First-principles data

With HSE06, we obtain for Co3S4 (Fd-3m) a volume of 15.6 Å³/atom. Measurements on Co3S4 (Fd-3m) find a volume of 14.84 Å³/atom (diffraction). With BLYP, we obtain for Eu (Im-3m) an isotropic shear modulus of 7.92 GPa, an isotropic Young's modulus of 19.8 GPa, an isotropic Poisson's ratio of 0.249, an elastic constant C11 of 16.6 GPa, an elastic constant C12 of 11.4 GPa and an elastic constant C13 of 11.4 GPa. In the lab, Eu (bcc, Im-3m) shows a shear modulus of 7.8 GPa (300 K), a Young's modulus of 18.2 GPa and a Poisson's ratio of 0.152. Calculations on potassium iodide (KI) (Fm-3m) with HSE06 yield a calculated least direct gap of 4.86 eV. In the lab, it shows a band gap of 6.0 eV (rocksalt). With BLYP, we obtain for monticellite (calcium magnesium orthosilicate) a lattice constant a of 11.306 Å, a lattice constant b of 6.463 Å and a lattice constant c of 4.898 Å. Measurements on it find a = 11.105, b = 6.381, c = 4.821 Å (diffraction, on the paper's own axes).